First-principles data

We ran evGW@r²SCAN on InScSe2 (space group P63/mmc, hexagonal) (-1% biaxial strain in the (0001) plane) and found that its calculated bandgap energy is 0.6 eV.

We ran GGA-PBEsol on AgCuPbSSe3Sr (space group P1, triclinic) and found that its calculated bandgap energy is 0.0 eV.

We ran HSE06+D3(BJ) on beta-O5V2 (space group P21/m, monoclinic) and found that its calculated bandgap energy is 3.0 eV. Experiment gives O5V2 (orthorhombic Pmmn) an optical gap of 2.11 eV (powder, 300 K, UV-vis diffuse reflectance).

We ran HSE on TaW (space group Fd-3m, cubic) and found that its calculated bandgap energy is 0.0 eV.

When CdMgSe3Zn (space group R3m, rhombohedral) is calculated with HSE, the calculated bandgap energy is 2.1 eV.

We ran DD-RSH-CAM on ordered Sc0.5In0.5N (space group R3m, rhombohedral) and found that its calculated bandgap energy is 2.3 eV.

When HfNbMo2 (space group Pm) is calculated with HSE, the calculated bandgap energy is 0.0 eV.

When Be2Cd3S3Se2 (space group R3m) is calculated with HSE, the calculated bandgap energy is 1.7 eV.

We ran GW (G0W0@HSE06) on ordered BiSbSe0.5Te2.5 (space group C2/m, monoclinic) and found that its calculated bandgap energy is 0.4 eV.

We ran WC on Au (space group Fm-3m, cubic) (-3% uniaxial strain along [001]) and found that its calculated bandgap energy is 0.0 eV. Measurements on unstrained Au (Fm-3m) find a band gap of 0 eV (a metal, no gap).

When Ru2InSn (space group P4/mmm) is calculated with PBEsol+DMFT, the calculated bandgap energy is 0.0 eV.

We ran HSE on RuTaZr (space group I4mm, tetragonal) and found that its calculated bandgap energy is 0.0 eV.

When InN6Sc2Y3 (space group P3m1, trigonal) is calculated with AM05, the calculated bandgap energy is 0.4 eV.

We ran OFR2 on V3Ni (space group Pm-3n) and found that its calculated bandgap energy is 0.0 eV. In the lab, V3Ni (Pm-3n) shows a band gap of 0 eV (A15, a metal, no gap).

We ran r²SCAN50 on ordered Mg0.75Cd0.25Te0.25S0.75 (space group R3m, rhombohedral) and found that its calculated bandgap energy is 4.8 eV.

We ran M06-SX on BCa2HN2 (space group R-3m, rhombohedral) and found that its calculated bandgap energy is 4.5 eV.

We ran HSE03+SOC on AuBiGe (space group P3m1, trigonal) and found that its calculated bandgap energy is 0.0 eV.

We ran HISS on ordered Cd0.25Hg0.25Zn0.5Te (space group R3m, rhombohedral) and found that its calculated bandgap energy is 1.4 eV.

We ran HISS on LiLu2O6Ru (space group P21/c, monoclinic) and found that its calculated bandgap energy is 3.2 eV.

When AgAlS2 (space group Pna21) (at 2 GPa) is calculated with DD-RSH-CAM, the calculated bandgap energy is 4.1 eV. Measurements on AgAlS2 (chalcopyrite, I-42d) at ambient pressure find a band gap of 3.13 eV.

We ran HSE on hexagonal antiperovskite Ba3BiN (on the lattice of Ba3NSb) and found that its calculated bandgap energy is 1.4 eV.

When GeHfO4 (space group I41/a, tetragonal) (+1.2% uniaxial strain along [100]) is calculated with DFT-LDA, the calculated bandgap energy is 4.0 eV.

We ran PBE0 on MgCd2ZnTe4 (space group R3m) and found that its calculated bandgap energy is 2.5 eV.

We ran HSEsol on GaPPt5 (space group P4/mmm, tetragonal) and found that its calculated bandgap energy is 0.0 eV.

We ran r²SCAN+rVV10 on Pt2S2Te4Zr (space group P3m1, trigonal) (+2.25% biaxial strain in the (0001) plane, other dimensions held) and found that its calculated bandgap energy is 0.0 eV.

When Ta2W5 (space group R-3m, rhombohedral) is calculated with HISS, the calculated bandgap energy is 0.0 eV.

When Mg2MnHgTe4 (space group P3m1) is calculated with GGA-PBEsol (remark: not the ground state), the calculated bandgap energy is 0.2 eV.

When BaCuMg (space group P4/nmm, tetragonal) is calculated with HSEsol, the calculated bandgap energy is 0.0 eV.

When Au2InSb (space group R-3m, rhombohedral) (+0.8% uniaxial strain along [1-100]) is calculated with HSEsol, the calculated bandgap energy is 0.0 eV.

When ordered NaIn2I1.5Cl1.5 (space group C2, monoclinic) is calculated with r²SCANh, the calculated bandgap energy is 2.2 eV.

When Mg2Si (space group Fm-3m) (+2% biaxial strain in the (111) plane, other dimensions held) is calculated with rSCAN, the calculated bandgap energy is 0.3 eV. When unstrained Mg2Si (Fm-3m) is measured, the band gap is 0.77 eV (extrapolated to 0 K).

We ran r²SCAN+SOC on AlAsGaN (space group R3m, rhombohedral) and found that its calculated bandgap energy is 0.0 eV.